Task: estimate the HSE06 result for a N-for-C substitution (N_C) (next to 1 Hf, 2 Nb and 3 Ta) in ordered HfTa1.5Nb1.5C4 [C2/m, monoclinic] (6.25% N doping).
Answer: density of states within about 0.4 eV of the Fermi energy 0.249 states/eV per atom

Q: What does HSE06 give for Ge substituting for Al in Sr3Al2Si2 [C2/m] (1 in 10)?
A: The density of states within about 0.4 eV of the Fermi energy is 0.259 states/eV per atom.

Q: What does r²SCAN+SOC give for TaW4Si10 [I4/mmm, tetragonal]?
A: The density of states within about 0.4 eV of the Fermi energy is 0.161 states/eV per atom.

Task: estimate the PBEsol result for ZnV2O4 [I41/amd].
Answer: density of states within about 0.4 eV of the Fermi energy 0.614 states/eV per atom and maximum atom-resolved spin moment 1.342 Bohr magnetons
When ZnV2O4 (I41/amd) is measured, the ordered moment is 0.65 μB (for V, 1.8 K, neutron powder diffraction).

Q: What does PBEsol give for a neutral Fe antisite on the Ti site (Fe_Ti) (site 3 of 3) in ordered Zr0.25Ti0.75Fe [P4/mmm, tetragonal] (calculated in a cell of 32 atoms)?
A: The density of states within about 0.4 eV of the Fermi energy is 0.542 states/eV per atom, the DOS spin polarization near E_F is 10.87 %, the net spin magnetic moment per cell is 4.801 Bohr magnetons and the maximum atom-resolved spin moment is 2.872 Bohr magnetons.

Q: What does r²SCAN+SOC give for a neutral Zn antisite on the Sr site (Zn_Sr) (12-fold site) in SrCa3Zn [Cm, monoclinic] (calculated in a cell of 30 atoms)?
A: The density of states within about 0.4 eV of the Fermi energy is 0.989 states/eV per atom.

Task: estimate the HSE06+D3(BJ) result for a P-for-S substitution (P_S) (site 2 of 4) in NbWV2S8 [Imm2, orthorhombic] (on 1 of 16 sublattice sites).
Answer: density of states within about 0.4 eV of the Fermi energy 0.134 states/eV per atom, DOS spin polarization near E_F 18.81 %, net spin magnetic moment per cell 2.974 Bohr magnetons and maximum atom-resolved spin moment 1.136 Bohr magnetons

Q: What does r²SCAN+rVV10+SOC give for N substituting for C (next to 6 Ti) in TaNb4Ti2C7 [R-3m] (14.3% N)?
A: The density of states within about 0.4 eV of the Fermi energy is 0.338 states/eV per atom.

Task: estimate the PBEsol result for a Mg-for-Zn substitution (Mg_Zn) (6-fold site) in CaZn2 [P6_3/mmc, hexagonal] (on 1 of 24 sublattice sites).
Answer: density of states within about 0.4 eV of the Fermi energy 0.476 states/eV per atom

Task: estimate the PBEsol result for Si8CGe7 [Pm, monoclinic].
Answer: density of states within about 0.4 eV of the Fermi energy 0.092 states/eV per atom

Task: estimate the PBEsol result for a neutral Y vacancy (14-fold site) in Y4Rh3Au [P4/mmm] (32-atom cell).
Answer: density of states within about 0.4 eV of the Fermi energy 0.555 states/eV per atom

Task: estimate the r2SCAN result for a Zn-for-Cu substitution (Zn_Cu) in TiIr2Cu [P4/mmm, tetragonal] (on 1 of 8 sublattice sites).
Answer: density of states within about 0.4 eV of the Fermi energy 0.673 states/eV per atom

Q: What does r²SCAN+D3(BJ) give for Hf2ZrSeTe5 [P3m1, trigonal]?
A: The density of states within about 0.4 eV of the Fermi energy is 0.183 states/eV per atom.

Task: estimate the BEEF-vdW result for a neutral Nb vacancy (V_Nb) (site 3 of 4) in ZrTaNb4N6 [P3m1, trigonal] (calculated in a cell of 48 atoms).
Answer: density of states within about 0.4 eV of the Fermi energy 0.305 states/eV per atom

Task: estimate the LDA result for AgCu2Al4 [Fmm2].
Answer: density of states within about 0.4 eV of the Fermi energy 0.354 states/eV per atom

Task: estimate the r2SCAN result for a neutral Ti-on-Zr antisite in a sheet of Zr2TiTe6 (27-atom cell) (remark: doubtful).
Answer: density of states within about 0.4 eV of the Fermi energy 0.311 states/eV per atom